According to r2SCAN with independent particles and HSE06's gap, at 589 nm, the barium niobium oxide Ba5Nb4O15 (P-3m1) (r2SCAN-optimized structure) has a refractive index of 2.19 and a birefringence of 0.107.
According to r2SCAN with independent particles and G0W0's gap, at long wavelengths, rock-salt lithium hydride (r2SCAN-optimized structure) has a refractive index of 1.79 and a birefringence of 0.000. Measurements on LiH (Fm-3m) find a refractive index of 1.9847 (at 589.2 nm, 298 K, prism refraction).